Simulation summary

CuZnCl₄ in P4̄m2, no. 115, -2.25% biaxial strain in the (001) plane by PBE+D3(BJ) → net magnetization 0.13 μ_B/atom
cesium strontium bromide (CsSrBr₃) in Pnma, no. 62 by DFT-HSE06 → calculated Eg (direct) 5.952 eV
Cd₂AsCl in P3m1, no. 156, -1.2% biaxial strain in the (0001) plane by DFT-PBE → energy relative to the unstrained structure 2.542 meV per atom, average in-plane stress (tensile positive) -0.959 GPa
anhydrous lithium hydroxide (LiOH) in P4/nmm, no. 129, +1% biaxial strain in the (001) plane by DFT (LDA) → V/N 8.0 Å3/atom; vs experiment: unstrained LiOH (P4/nmm): volume 9.08 Å³/atom (diffraction)
Pb2HfRuO6 in P4/mmm, at 5 GPa by DFT-PBE → DOS near EF (about ±0.2 eV) 0.324 states/eV per atom, spin polarization near EF -9.90 %
GaAlO₃ in Cm, no. 8, -1.5% biaxial strain in the (100) plane by DFT-PBEsol → cell parameter a 12.25 Å, unit-cell edge length b 2.938 Å, c-axis lattice parameter 5.637 Å, crystal density 4.866 g/cm³, mean distance to the closest neighbouring atom 1.820 Å, min. Ga–1NN distance 1.816 Å
GeTi3O8 in P312, -4.5% uniaxial strain along [0001], other dimensions held by DFT-PBEsol → electron band mass 1.75 m_e
CaBaZr2O6 in P4/mmm by DFT (LDA) → E_form -3.71 eV per atom
Si₆C₅Ge in P3m1, no. 156 by DFT-r2SCAN (remark: doubtful) → DOS near EF (about ±0.4 eV) 0.107 states/eV per atom
lead zirconate titanate 50/50 (Pb₂ZrTiO₆) in I4mm, no. 107, +0.5% uniaxial strain along [001] by DFT-PBE → V/N 14.1 Å3/atom
RuFeTe₄ in P2/m, no. 10 by DFT (LDA) → cell parameter a 5.198 Å, unit-cell edge length b 3.895 Å, c-axis lattice parameter 6.235 Å, crystal density 8.778 g/cm³, mean distance to the closest neighbouring atom 2.525 Å, β angle of the conventional unit cell 90.02 °
metallic rhodium (Rh), at 15 GPa by PET-MAD-S 1.6 (machine-learned potential) → V/N 13.0 Å3/atom; vs experiment: Rh (Fm-3m) at ambient pressure: volume 13.75 Å³/atom (diffraction)
β-niobium subnitride by vdW-DF-cx → DOS near EF (about ±0.2 eV) 0.385 states/eV per atom
HfSnS₂Se₂, 2D slab by RPBE (remark: doubtful) → work function φ 5.98 eV
CdTiH₃F₃ in Pmmm, no. 47 by DFT-PBEsol → crystal density 3.047 g/cm³, mean distance to the closest neighbouring atom 1.844 Å, cell parameter a 3.641 Å, unit-cell edge length b 3.820 Å, c-axis lattice parameter 8.631 Å, mean distance d_avg of the 6 nearest atoms from the Ti site 1.852 Å
Ga₅Al₃N₈ in Cm, no. 8, Cm order with 58% unlike pairs by HSE06@PBE → calculated VBM–CBM gap 3.82 eV